According to PBEsol, cubic Mg₃HgS₄ (P4̄3m, no. 215) (+2% biaxial strain in the (110) plane) has a computed smallest direct gap of 1.716 eV. At the OFR2 level, trigonal Mg₂Zn₄Se₃Te₃ (P3m1, no. 156) (on the lattice of Cd2Zn4Se3Te3) shows a computed smallest direct gap of 0.854 eV. According to HSE06, cubic BeZn₃Te₄ (P4̄3m, no. 215) (+0.75% biaxial strain in the (111) plane) has a computed smallest direct gap of 2.615 eV. At the B3LYP level, Li2SiSe3 (Imm2) (on the lattice of Li2GeSe3) shows a computed smallest direct gap of 2.116 eV. According to GW (G0W0@r2SCAN), CdAl2S4 (R-3m) has a computed smallest direct gap of 3.038 eV. Experiment gives CdAl2S4 (tetragonal, I-4) a band gap of 4.2 eV (approximate). According to HSE06, rutile-type calcium bromide has a computed smallest direct gap of 5.707 eV. According to HSE06, orthorhombic GaAl₂N₃ (Immm, no. 71) (-0.75% biaxial strain in the (010) plane) has a computed smallest direct gap of 4.454 eV. Measurements on GaAl2N3 (alloy, P63mc) find a band gap of 4.87 eV (film, optical transmittance and reflectance). According to optB86b-vdW, monoclinic K₂Li₄LaAcAs₄ (C2/m, no. 12) has a computed smallest direct gap of 1.003 eV. At the HISS level, orthorhombic CuBiS₂ (Pnma, no. 62) shows a computed smallest direct gap of 1.775 eV. Measurements on it find a band gap of 1.65 eV (approximate value). At the HSE06 level, monoclinic scandium niobate (ScNbO₄) (C2/m, no. 12) (on the lattice of AlNbO4) shows a computed smallest direct gap of 5.512 eV. When ScNbO4 (P2/c) is measured, the optical gap is 4.8 eV (from a fit with excitons, not a Tauc plot, at room temperature, by diffuse reflectance, on a powder). According to HSE06, KNa2Au3SbP (R3m) (+0.8% biaxial strain in the (0001) plane) has a computed smallest direct gap of 1.065 eV, a strain energy per atom of 0.461 meV per atom and an average in-plane stress (σxx + σyy)/2 (tensile > 0) of 0.355 GPa. According to TASK, monoclinic Tl₂HfBr₂I₄ (C2/m, no. 12) has a computed smallest direct gap of 3.120 eV. At the DD-PBE0 level, cotunnite-type barium hydride shows a computed smallest direct gap of 4.989 eV. According to r2SCAN+rVV10, In4Al2AsPSb4 (C2) has a computed smallest direct gap of 0.416 eV. According to B1WC, monoclinic In₃Ga₂P₂Sb₃ (C2, no. 5) has a computed smallest direct gap of 0.806 eV. According to HSE06, ZnSiN2 (R3m) (at 5 GPa) has a computed smallest direct gap of 2.169 eV. At the evGW0@PBEsol level, cubic LiBeZrAu (F4̄3m, no. 216) shows a computed smallest direct gap of 1.415 eV. At the DD-RSH-CAM level, trigonal CdZn₅S₄Se₂ (P3m1, no. 156) (at 0.5 GPa) shows a computed smallest direct gap of 3.139 eV. At the MN15 level, trigonal InAlN₂ (P3m1, no. 156) (at 4 GPa) shows a computed smallest direct gap of 3.816 eV. When Al0.5In0.5N (alloy, wurtzite, P63mc) is measured, the optical gap is 2.56 eV (film, sputtered on sapphire, degenerate n-type 10^20-10^21 cm-3, Burstein-Moss shifted). At the PBEsol level, YOH (R-3m) shows a computed smallest direct gap of 3.542 eV. According to HSE06, delafossite YCuO₂ (R3̄m, no. 166) (+1.5% shear strain between [11-20] and [1-100]) has a computed smallest direct gap of 4.054 eV. At the LDA level, CO2 (P42/mnm) shows a computed smallest direct gap of 7.582 eV. According to HSE06, double perovskite K₂LiAlH₆ (-0.8% biaxial strain in the (001) plane) has a computed smallest direct gap of 4.038 eV. According to GW (G0W0@HSE06), monoclinic Ag₂Bi₂S₃Se (C2, no. 5) has a computed smallest direct gap of 1.244 eV.